Within GGA-PBE, the (100) Ge2Sb2Te5 surface [P-1, no. 2] (d_slab = 10.2 Å) (remark: doubtful: it includes the strain energy of another functional's geometry) is found to have a surface energy σ of 0.11 J/m².
Within GGA-PBEsol, the (11-20) surface of PbSnSe2 [R-3m] (8.5 Å film) is found to have a surface energy σ of 0.33 J/m².
Within GGA-PBEsol, the (110) rock-salt NiO surface (d_slab = 8.7 Å) (remark: doubtful: the cells may be in different spin or electronic states, so their differences needn't come from the stated change) is found to have a surface energy σ of 0.89 J/m².
Within GGA-PBE, a thin (111)-oriented layer of CoSi2 (~12 Å thick, outermost Si replaced by V) is found to have a work function of 3.33 eV.
A neutral Mo antisite on the Zr site in MoZrN2 [P-6m2, no. 187] (32-atom cell, chemical potentials of the pure elements) was studied in MACE-MPA-0 (machine-learned potential), where its formation energy E_f equals 2.14 eV.
GaZn2CuSe4 [R3m, no. 160] (+1% biaxial strain in the (0001) plane, indexed on the ordered cell) was studied in r²SCAN, where its near-Fermi-level density of states (DOS, window half-width ≈ 0.4 eV) equals 0.215 states/eV per atom.
Within PBE+D3, Pb2Cs2I3ClBr2 [Fmmm, no. 69] is found to have a directional harmonic mean hole mass ⟨1/m_h*⟩⁻¹ of 0.131 mₑ and a max. Γ phonon freq. (computed cell) of 179.2 1/cm.
Within r²SCAN, the (10-10) ZrHf2CN2 surface [P-3m1, no. 164] (d_slab = 11.2 Å) (remark: doubtful: it includes the strain energy of another functional's geometry) is found to have a surface energy σ of 2.92 J/m².
Within rev-vdW-DF2, an isolated sheet of GeCrTe3 [R-3, no. 148] (2-layer slab) is found to have an E_vac − E_CBM of 4.86 eV.
A neutral Ti vacancy defect (site 2 of 2) in ordered Hf0.5Ti0.5N [P2/m, no. 10] (calculated in a cell of 24 atoms) was studied in GGA-PBEsol, where its near-Fermi-level density of states (DOS, window half-width ≈ 0.4 eV) equals 0.317 states/eV per atom.
Within r²SCAN, a Se substitutional on S in SnS2 [I41/amd, no. 141] (1-in-16 replacement) is found to have a unit cell dimension a of 7.403 Å, a lattice parameter c of 10.46 Å, an average distance from the dopant site to its 3 nearest neighbors of 2.690 Å and a volume change per atom of 0.967 %.
Experiment gives Al2Au (Fm-3m) a volume of 18.00 Å³/atom (diffraction). purple plague (Al2Au) [Fm-3m, no. 225] was studied in GGA-PBE, where its average volume per atom equals 18.5 Å³/atom.
TaVC [P3m1] was studied in GGA-PBE, where its unit cell dimension a equals 3.025 Å and its lattice parameter c equals 4.743 Å.
Within GGA-PBEsol, the (110) AgNaO surface [F-43m, no. 216] (d_slab = 3.9 Å) is found to have a mean distance to the closest neighbouring atom of 2.095 Å, a distance between the top and bottom atomic planes of the slab of 3.199 Å and a shortest interatomic distance of 2.030 Å.
Experiment gives Si3N4 (P63/m) a = 7.61, c = 2.91 Å (β). Within GGA-PBE, β-Si3N4 is found to have a unit cell dimension a of 7.665 Å and a lattice parameter c of 2.927 Å.
Pd3Au2CuSn6 [P-3m1] was studied in WC (remark: doubtful: it includes the strain energy of another functional's geometry), where its heat of formation equals -0.35 eV/atom.
The (10-10) surface of InGaAlAs3 [P63mc] (10.6 Å film) was studied in PBEsol+D3(BJ), where its VBM depth below vacuum equals 4.88 eV.
Within PBE+D3, Ga6As2Sb3P [Cm, no. 8] (remark: doubtful: it includes the strain energy of another functional's geometry) is found to have a heat of formation of -0.22 eV/atom.
Within LDA, Nb2SrBaO6 [P4/mmm, no. 123] is found to have an average volume per atom of 13.0 Å³/atom.
Within LDA, a neutral Sr vacancy defect in tetragonal TiSrO3 [I4/mcm, no. 140] (30-atom cell, chemical potentials of the pure elements) (remark: doubtful: it includes the strain energy of another functional's geometry) is found to have a formation energy E_f of 9.52 eV.
Within GGA-PBE, a neutral interstitial H atom in delafossite InAgO2 (28-atom cell, chemical potentials of the pure elements) is found to have a formation energy E_f of 0.35 eV.
TiZr3HfN5 [Imm2, no. 44] was studied in r2SCAN+rVV10 (remark: doubtful: it includes the strain energy of another functional's geometry), where its excess enthalpy over a mechanical mixture of Immm HfZr4N5 and Immm HfTi4N5 equals 22.12 meV atom⁻¹.
the (001) VTiSi4 surface [P2/c, no. 13] (d_slab = 4.1 Å) was studied in GGA-PBE, where its work function equals 3.86 eV.
The (0001) surface of BaPb3 [R-3m] (5.7 Å film) was studied in PBE+D3(BJ), where its work function equals 2.73 eV.